First-principles data

* PNBrCl (space group Cm), 2/2 superlattice: GLLB-SC electron effective mass m* 2.50 m₀
* WFePt2 (space group P4/mmm): LDA (VWN) net spin moment 0.80 μB per atom
* Rb₂Sn₂AsBi (space group P3m1): r²SCAN atomic volume 37.5 Å³/atom
* MnMoIr₆ (space group P3̄m1), 2/2 superlattice: r²SCAN E_f -0.29 eV atom⁻¹
* Sc₂Se₃, sheet: LDA valence band maximum below the vacuum level 6.32 eV
* hcp Au: LDA atomic volume 16.9 Å³/atom [experiment: volume 17.77 Å³/atom (diffraction)]
* TaTiSi₄ (space group P2/c), 2/2 superlattice: SOGGA mean density of states in a window of roughly ±0.4 eV centred on EF 0.281 states/eV per atom
* InIr₅ (space group P3̄m1): MS-PBEl mean density of states in a window of roughly ±0.4 eV centred on EF 0.883 states/eV per atom
* Ba₄CuAuAs₂ (space group P4/mmm), 1/1 superlattice: AM05 electron effective mass m* 0.13 m₀
* SiSn (space group F-43m): HSE06 computed energy gap 1.11 eV
* MnFeCo₂Ge₂ (space group P2₁/c), 2/2 superlattice: PBEsol reflectance at 589 nm 57.39 %, RI at 589 nm 3.020, extinction coefficient k at 589 nm 3.491, RI at 193 nm 1.906, extinction coefficient k at 193 nm 2.274
* Y3PSbAs (space group Pmmn), 2 + 2 superlattice: r²SCAN calculated density 5.300 g cm⁻³, average nearest-neighbour interatomic distance 2.888 Å, unit-cell edge length a 4.167 Å, b 17.73 Å, cell parameter along the c axis 8.386 Å, average distance d_avg from Sb to the 6 nearest atoms 3.037 Å
* Mg₂Cd₂CoCu₃ (space group P4/mmm), 2/2 superlattice: HSE06 (remark: doubtful: differences from other cells or methods may come from unequal k-meshes, smearings or other settings) net spin moment 0.22 μB per atom
* Sn4S4Se3Te (space group P3m1): r2SCAN+rVV10 mean density of states in a window of roughly ±0.4 eV centred on EF 0.158 states/eV per atom
* Lu₂NbVCo₈ (space group P4̄m2), 1/1 superlattice: WC net spin moment 0.14 μB per atom
* FeRuAl₂ (space group P4/mmm): SevenNet-l3i5 (machine-learned potential) GH 75.96 GPa, VRH Young's modulus 198.0 GPa, Γ-point frequency of the computational cell's topmost phonon branch 344.8 1/cm, Hill-averaged Poisson ratio 0.303, longitudinal sound speed in the polycrystalline material 6.330 km s⁻¹, transverse wave speed cT in a polycrystalline solid 3.363 km s⁻¹